Simulation summary

Task: estimate the DFT (r2SCAN) result for the (210) surface of Ir3PdSi2 (space group P-4m2).
Answer: γ_surf 2.16 J m-2

Task: estimate the an estimate of Ce³⁺'s light (PBEsol ΔSCF and a learned potential's force constants) result for orthorhombic CaCs3H5 (space group Immm).
Answer: predicted Stokes shift ΔS of the Ce³⁺ activator 0.43 eV and predicted full width at half maximum of each of the two Ce³⁺ emission sub-bands at 300 K 378 meV

Q: What does DFT (r2SCAN) give for trigonal Ag5Pt4PdF2 (space group P-3m1) (remark: the magnetic order is undecided)?
A: The net magnetization is 0.04 μB per atom.

Q: What does DFT (r2SCAN) give for V3WRe3Os2Al (space group I4/mmm)?
A: The formation energy per atom is -0.36 eV per atom.

Q: What does DFT (r2SCAN) give for CsTi5O8 (space group Pm)?
A: The atomic volume is 13.0 Å³/atom.

Q: What does DFT (r2SCAN) give for Pt3ZnGa2 (space group P4/mmm)?
A: The atomic volume is 14.6 Å³/atom.

Q: What does HSE06+D3 give for rhombohedral SnMgS2 (space group R-3m)?
A: The net magnetization is 0.00 μB per atom.

Q: What does r2SCAN+rVV10 give for tetragonal GaZn3Ni5As (space group P4mm)?
A: The ρ_calc is 8.53 g/cm3, the energy above the convex hull of competing phases is 112 meV atom⁻¹, the cohesive energy (E_coh) is 3.75 eV per atom and the electronic density of states at the Fermi level N(EF) is 0.52 per eV per atom.

Task: estimate the DD-r2SCANH with spin-orbit coupling result for CdPdSn2O6 (space group Cmmm).
Answer: calculated band gap Eg 1.90 eV

Task: estimate the DFT (r2SCAN) result for Zr3PS4 (space group R-3m).
Answer: calculated band gap Eg 0.00 eV

Task: estimate the DFT (r2SCAN) result for monoclinic cupric metaphosphate (space group C2/c).
Answer: bulk modulus B 41 GPa

Q: What does r2SCAN+rVV10 give for defect chalcopyrite cadmium indium telluride (space group I-4)?
A: The modulus of elasticity in shear is 15 GPa and the modulus of elasticity is 38 GPa.

Q: What does DFT (r2SCAN) give for Sc2GaAlTe6 (space group P21/m)?
A: The formation energy per atom is -0.98 eV per atom.

Task: estimate the r2SCAN+rVV10 result for triclinic Ga11ZnHfAs13 (space group P1).
Answer: ρ_calc 5.54 g/cm3, energy above the convex hull of competing phases 63 meV atom⁻¹ and cohesive energy (E_coh) 3.55 eV per atom

Q: What does r2SCAN+U+rVV10 give for the (11-1) surface of PdV2O6 (space group P-1)?
A: The γ_surf is 0.79 J m-2.

Task: estimate the r2SCAN+rVV10 result for a monoclinic Sb8Te(20-3) slab (space group C2/m).
Answer: γ_surf 0.28 J m-2

Task: estimate the r2SCAN, of the electrons alone, at long wavelengths result for orthorhombic cadmium aluminum oxide (space group Pnma).
Answer: refractive index n 1.929 and birefringence 0.038

Task: estimate the DFT (r2SCAN) result for tetragonal Bi2Rh3Sc2 (space group I4/mmm).
Answer: net magnetization 0.00 μB per atom

Q: What does an optimally tuned hybrid with spin-orbit coupling give for tetragonal thallium indium selenide (space group I4/mcm)?
A: The calculated band gap Eg is 1.06 eV.
As measured, it has a band gap of 1.12 eV (thermal gap from electrical transport).

Q: What does DFT (r2SCAN) give for orthorhombic Ba2Ge2BN (space group Imm2)?
A: The formation energy per atom is -0.91 eV per atom.

Task: estimate the DFT (r2SCAN) result for DyOCl (space group R-3m).
Answer: modulus of elasticity in shear 17 GPa and modulus of elasticity 42 GPa

Q: What does r2SCAN+U+rVV10 give for cubic lithium orthomolybdate (space group Fd-3m)?
A: The bulk modulus B is 77 GPa.

Q: What does hybrid DFT (HSE06) give for Y2AsN (space group Pnma)?
A: The calculated direct gap Eg^dir is 0.66 eV and the calculated band gap with SOC is 0.61 eV.

Q: What does DFT (r2SCAN) give for hexagonal Mo3Ga3TlO11 (space group P6_3mc)?
A: The formation energy per atom is -2.00 eV per atom.

Q: What does DFT (PBEsol) give for cubic Pa3Si (space group Pm-3m)?
A: The formation energy per atom is -0.34 eV per atom.

Task: estimate the DFT (r2SCAN) result for monoclinic Th3SbN3 (space group C2/m).
Answer: bulk modulus B 112 GPa

Task: estimate the DFT (r2SCAN) result for InHf2S4 (space group Cmcm).
Answer: net magnetization 0.00 μB per atom

Q: What does DFT (r2SCAN) give for tetragonal Mo3Yb2O12 (space group P-42_1m)?
A: The ρ_calc is 4.94 g/cm3, the energy above the convex hull of competing phases is -34 meV atom⁻¹ and the cohesive energy (E_coh) is 5.81 eV per atom.

Q: What does DFT (r2SCAN) give for Pr4Ru3Rh12Hg9B8 (space group P6/mmm) (remark: 4f levels left out)?
A: The calculated band gap Eg is 0.00 eV.

Task: estimate the DFT (r2SCAN) result for a tetragonal Fe3Te4(101) slab (space group I-42m).
Answer: γ_surf 0.27 J m-2

Task: estimate the DFT (r2SCAN) result for tetragonal Cu2Ni5NbTe2 (space group I4/mmm).
Answer: atomic volume 14.4 Å³/atom

Q: What does hybrid DFT (HSE06) give for BaLu2S4 (space group Cmcm)?
A: The calculated band gap Eg is 2.18 eV.